First-principles data

crystal & space group & functional & volume [Å³/atom] & observed \\
\hline
Cs$_2$BeTiO$_4$ & F$\bar{4}$3m & r2SCAN meta-GGA & 16.3 & - \\
LiRhGa2 & Fm-3m & r2SCAN meta-GGA & 13.6 & volume = 13.55 Å³/atom (diffraction) \\
scheelite HfGeO$_4$ & - & HSE06 hybrid DFT & 10.3 & volume = 10.34 Å³/atom (diffraction) \\
Si$_2$PF$_{11}$ & P3m1 & r²SCAN+rVV10 & 15.3 & - \\
YBr4O(ClO2) & Pc & r²SCAN+rVV10 & 23.1 & - \\
W$_3$MoC$_4$ & P$\bar{6}$m2 & r2SCAN meta-GGA & 10.4 & - \\
Pt$_3$Se$_2$I$_2$ & R3m & DFT (PBE) & 44.2 & - \\
spinel Ni$_2$GeO$_4$ & - & r²SCAN+U & 10.0 & - \\
Nb$_4$O$_9$I$_2$ & Imm2 & r²SCAN+rVV10 & 16.8 & - \\
AlGeSe & R$\bar{3}$m & HSE06+D3 & 23.4 & - \\
K$_2$InSb$_2$ & C2/m & r²SCAN+rVV10 & 39.6 & - \\
TlCuSe$_2$ & I$\bar{4}$2d & r2SCAN meta-GGA & 25.7 & volume = 24.81 Å³/atom (diffraction) \\
Hf$_2$TiSb & I$\bar{4}$ & r2SCAN meta-GGA & 21.0 & - \\
Sc$_2$SnP & R$\bar{3}$m & r2SCAN meta-GGA & 21.7 & - \\
LuInS2 & R-3m & r2SCAN meta-GGA & 24.6 & - \\
PbHgBr$_4$ & C2/m & rev-vdW-DF2 & 32.7 & - \\